formula & symmetry & case & method & result & experiment \\
\hline
tetragonal CsI$_{3}$ & No. 139 & - & PBE+D3(BJ) & crystal density 5.040 g/cm³; mean nearest-neighbour distance 3.534 angstrom; lattice constant a 4.997 angstrom; unit-cell parameter c 13.55 angstrom; avg. NN distance at the Cs site (4 neighbors) 3.534 angstrom & CsI3 (Pnma): density = 4.47 g/cm³ \\
rutile SnO$_{2}$ & No. 136 & - & PBEsol & crystal density 6.850 g/cm³; mean nearest-neighbour distance 2.066 angstrom; lattice constant a 4.769 angstrom; unit-cell parameter c 3.212 angstrom; avg. NN distance at the Sn site (6 neighbors) 2.069 angstrom & density = 7 g/cm³ (tetragonal), a = 4.738 Å (rutile (cassiterite), ceramic, X-ray diffraction) \\
orthorhombic GaIn$_{2}$Sb$_{3}$ & No. 44 & - & PBEsol & crystal density 5.656 g/cm³; mean nearest-neighbour distance 2.708 angstrom; lattice constant a 4.510 angstrom; cell parameter along the b axis 13.54 angstrom; unit-cell parameter c 6.392 angstrom; avg. NN distance at the Sb site (4 neighbors) 2.766 angstrom & - \\
trigonal CuMg$_{2}$PAs & No. 156 & - & PBE & crystal density 3.881 g/cm³; mean nearest-neighbour distance 2.552 angstrom; lattice constant a 4.003 angstrom; unit-cell parameter c 6.723 angstrom; avg. NN distance at the Cu site (4 neighbors) 2.527 angstrom & - \\
orthorhombic AlSc$_{2}$YN$_{4}$ & No. 67 & - & r²SCAN & crystal density 4.655 g/cm³; mean nearest-neighbour distance 2.201 angstrom; lattice constant a 6.425 angstrom; cell parameter along the b axis 9.008 angstrom; unit-cell parameter c 6.455 angstrom & - \\
monoclinic In$_{2}$O$_{3}$ & No. 12 & - & r²SCAN & crystal density 7.531 g/cm³; mean nearest-neighbour distance 2.135 angstrom; lattice constant a 13.68 angstrom; cell parameter along the b axis 3.301 angstrom; unit-cell parameter c 8.299 angstrom; β (conventional cell) 101.5 ° & In2O3 (cubic, Ia-3): density = 7.18 g/cm³ (298 K) \\
rhombohedral GaBi$_{2}$ScO$_{6}$ & No. 148 & - & PBEsol & crystal density 8.240 g/cm³; mean nearest-neighbour distance 2.083 angstrom; lattice constant a 5.685 angstrom; unit-cell parameter c 13.58 angstrom; avg. NN distance at the Ga site (6 neighbors) 1.993 angstrom & - \\
Pb3SnSe4 & P4/mmm & - & PBEsol & crystal density 7.865 g/cm³; mean nearest-neighbour distance 3.014 angstrom; lattice constant a 4.282 angstrom; unit-cell parameter c 12.16 angstrom; avg. NN distance at the Se site (6 neighbors) 3.032 angstrom & - \\
CdZnTe2 & P3m1 & - & PBEsol & crystal density 5.784 g/cm³; mean nearest-neighbour distance 2.695 angstrom; lattice constant a 4.425 angstrom; unit-cell parameter c 14.66 angstrom; avg. NN distance at the Te site (4 neighbors) 2.725 angstrom & - \\
orthorhombic TiPbO$_{3}$ & No. 38 & - & PBE & crystal density 7.753 g/cm³; mean nearest-neighbour distance 1.985 angstrom; lattice constant a 3.908 angstrom; cell parameter along the b axis 5.687 angstrom; unit-cell parameter c 5.840 angstrom; avg. NN distance at the Ti site (6 neighbors) 2.027 angstrom & TiPbO3 (macedonite, tetragonal perovskite, P4mm): density = 7.82 g/cm³ \\
hexagonal PbCdSc$_{4}$ & No. 187 & - & PBEsol & crystal density 6.163 g/cm³; mean nearest-neighbour distance 2.953 angstrom; lattice constant a 5.011 angstrom; unit-cell parameter c 6.190 angstrom; avg. NN distance at the Cd site (11 neighbors) 3.138 angstrom & - \\
hexagonal ZnGeN$_{2}$ & No. 187 & - & PBE+D3(BJ) & crystal density 5.318 g/cm³; mean nearest-neighbour distance 1.879 angstrom; lattice constant a 3.254 angstrom; unit-cell parameter c 5.653 angstrom; avg. NN distance at the Ge site (3 neighbors) 1.879 angstrom & - \\
rhombohedral TiMg$_{2}$GeO$_{6}$ & No. 146 & - & r²SCAN & crystal density 4.445 g/cm³; mean nearest-neighbour distance 1.928 angstrom; lattice constant a 5.040 angstrom; unit-cell parameter c 13.51 angstrom; avg. NN distance at the Ti site (6 neighbors) 1.985 angstrom & - \\
orthorhombic VCuOSe & No. 25 & - & PBEsol & crystal density 6.027 g/cm³; mean nearest-neighbour distance 2.043 angstrom; lattice constant a 3.548 angstrom; cell parameter along the b axis 3.759 angstrom; unit-cell parameter c 4.327 angstrom; avg. NN distance at the O site (4 neighbors) 1.968 angstrom & - \\
Ga2AlP2As & I-4m2 & - & PBEsol & crystal density 3.989 g/cm³; mean nearest-neighbour distance 2.381 angstrom; lattice constant a 3.907 angstrom; unit-cell parameter c 16.54 angstrom; avg. NN distance at the Ga site (4 neighbors) 2.400 angstrom & - \\
A15 V$_{3}$Si & No. 223 & ε$_{biax}$ = +1% in the (001) plane & PBEsol & crystal density 5.919 g/cm³; mean nearest-neighbour distance 2.374 angstrom; shortest V–X distance (X in the first shell) 2.300 angstrom; maximum first-shell V–neighbour separation r$_{max}$ 2.877 angstrom; strain along the (001) plane normal -1.117 % & unstrained V3Si (A15, Pm-3n): density = 5.71 g/cm³ \\